DFT results

PBEsol run on CaNb2Ir2 (I4/mmm) finished: a = 4.430 Å, c = 10.30 Å, ρ = 10.03 g/cm3, average nearest-neighbor distance = 2.726 Å, average distance between Ir and its 5 nearest neighbours = 2.565 Å
r2SCAN run on IrAl15Pd16 (R3) finished: a = 13.72 Å, c = 8.515 Å
r2SCAN run on Ga3P2As (C2/m) finished: a = 13.11 Å, unit-cell parameter b = 3.897 Å, c = 11.08 Å, ρ = 4.509 g/cm3, average nearest-neighbor distance = 2.334 Å, ∠(a, c) of the conventional cell = 115.8 °
r2SCAN run on Co8W (I4/mmm), Zn at the Co position (next to 10 Co and 2 W), 1 in every 24 substituted finished: a = 7.563 Å, c = 3.570 Å, average bond length at the dopant site (12 nearest neighbors) = 2.571 Å, atomic volume change ΔΩ/Ω0 = 0.556 %
r2SCAN run on CoWGe (P31m) finished: a = 6.022 Å, c = 3.824 Å
r2SCAN run on RbK2IrH6 (Fm-3m) finished: a = 8.499 Å
r2SCAN run on ScInAl2N4 (C2/m), Hg substituting for Al, 1 in 8 finished: a = 10.30 Å, unit-cell parameter b = 3.117 Å, c = 5.319 Å, average bond length at the dopant site (6 nearest neighbors) = 2.300 Å, atomic volume change ΔΩ/Ω0 = 3.809 %
PBEsol run on ceria (CeO2) (Fm-3m), C substituting for O, 1 in 32 finished: a = 5.411 Å, average bond length at the dopant site (4 nearest neighbors) = 2.427 Å, atomic volume change ΔΩ/Ω0 = 0.705 %
r2SCAN run on YFe2O4 (P2/m), Ga substituting for Fe, 1 in 8 finished: a = 5.985 Å, unit-cell parameter b = 3.493 Å, c = 8.534 Å, average bond length at the dopant site (5 nearest neighbors) = 1.947 Å, atomic volume change ΔΩ/Ω0 = 0.041 %
HSE06 run on LiLuS2 (I41/amd) finished: a = 5.327 Å, c = 11.02 Å, ρ = 5.226 g/cm3, average nearest-neighbor distance = 2.665 Å, shortest interatomic distance d_min = 2.665 Å
r2SCAN run on Zr8C5N3 (R-3m), S at the C position (site 2 of 3), 1 in every 10 substituted finished: a = 6.652 Å, c = 16.28 Å, average bond length at the dopant site (6 nearest neighbors) = 2.486 Å, atomic volume change ΔΩ/Ω0 = 2.313 %
r2SCAN run on VNb4C2N3 (P3m1), Fe at the vanadium position, 1 in every 4 substituted finished: a = 2.952 Å, c = 14.08 Å, average bond length at the dopant site (6 nearest neighbors) = 2.147 Å, atomic volume change ΔΩ/Ω0 = -0.494 %
r2SCAN run on SnCd9Se8 (R3m), large pair separation finished: a = 12.95 Å, c = 21.97 Å, closest separation of the Sn atom pair = 7.458 Å
r2SCAN run on Hf3FePt12 (P4/mmm) finished: a = 3.984 Å, c = 15.88 Å
r2SCAN run on Al11Ti5 (P4mm), Pb at the Al position (site 7 of 7), 1 in every 22 substituted finished: a = 3.930 Å, c = 16.59 Å, average bond length at the dopant site (12 nearest neighbors) = 2.918 Å, atomic volume change ΔΩ/Ω0 = 2.156 %
PBEsol run on Bi2SnBa, thin film exposing the (001) face, around 9 Å in thickness, indices relative to the ordered structure's axes finished: a = 4.827 Å, unit-cell parameter b = 12.32 Å, average nearest-neighbor distance = 3.166 Å, vertical height h between the lowest and highest atoms = 7.771 Å
r2SCAN run on Ga3AlB4N8 (P3m1) finished: a = 2.873 Å, c = 19.02 Å
r2SCAN run on BiY4As2Se (P2/m), Zr at the Y position (next to 3 As, 2 Bi and 1 Se), 1 in every 16 substituted finished: a = 7.225 Å, unit-cell parameter b = 4.167 Å, c = 7.303 Å, average bond length at the dopant site (6 nearest neighbors) = 2.905 Å, atomic volume change ΔΩ/Ω0 = -1.145 %
r2SCAN run on Ag2PdY3 (P4/mmm) finished: a = 3.573 Å, c = 10.82 Å, ρ = 7.081 g/cm3, average nearest-neighbor distance = 3.084 Å, average distance between Pd and its 8 nearest neighbours = 3.047 Å
r2SCAN run on AlCu4Ni2 (R3m) finished: a = 2.570 Å, c = 42.45 Å, ρ = 8.180 g/cm3, average nearest-neighbor distance = 2.488 Å, shortest interatomic distance d_min = 2.434 Å
PBEsol run on Pb2NaRbAs2 (Cm) finished: a = 7.359 Å, unit-cell parameter b = 4.263 Å, c = 11.96 Å, ρ = 5.954 g/cm3, average nearest-neighbor distance = 2.924 Å, average distance between As and its 3 nearest neighbours = 2.814 Å
r2SCAN run on La6SiGe2Se3 (P-1), P at the Ge position, 1 in every 6 substituted finished: a = 4.386 Å, unit-cell parameter b = 8.788 Å, c = 9.825 Å, average bond length at the dopant site (6 nearest neighbors) = 3.040 Å, atomic volume change ΔΩ/Ω0 = -0.646 %
PBEsol run on rock-salt CsF (Fm-3m) finished: a = 5.945 Å, ρ = 4.801 g/cm3, average nearest-neighbor distance = 2.973 Å, average distance between F and its 6 nearest neighbours = 2.973 Å; vs measured: a = 6.02 Å (NaCl structure, 293 K), density = 4.64 g/cm³ (single crystal)
r2SCAN run on wurtzite indium monophosphide finished: a = 4.167 Å, c = 6.839 Å; vs measured: InP (P63mc): a = 4.142, c = 6.801 Å (nanostructure, X-ray diffraction)